r2SCAN meta-GGA gives triclinic LiC2HO2 [P-1, #2] (under uniaxial strain of +1.5% in the [100] direction) a first-shell Li bond distance (max.) of 1.992 Å and an average lateral strain of -0.314 %. DFT (PBEsol) predicts that monoclinic LiHg2TlSe2S2 [C2, #5] has a frequency of the lowest Γ-point optical mode (negative values denote imaginary frequencies) of 28.85 1/cm. DFT-LDA predicts that tetragonal Co2NiAl [P4/mmm, #123] has a total magnetic moment per atom of 0.7 μB/atom. DFT (PBEsol) gives titanium(IV) oxide(B) [C2/m, #12] (under uniaxial strain of +1% in the [001] direction) (remark: without LO-TO splitting) a highest phonon wavenumber at q = 0 (without LO–TO splitting) of 829 1/cm. In the lab, TiO2 (C2/m) shows a highest zone-centre phonon of 857 cm⁻¹ (nanostructure, Raman spectroscopy).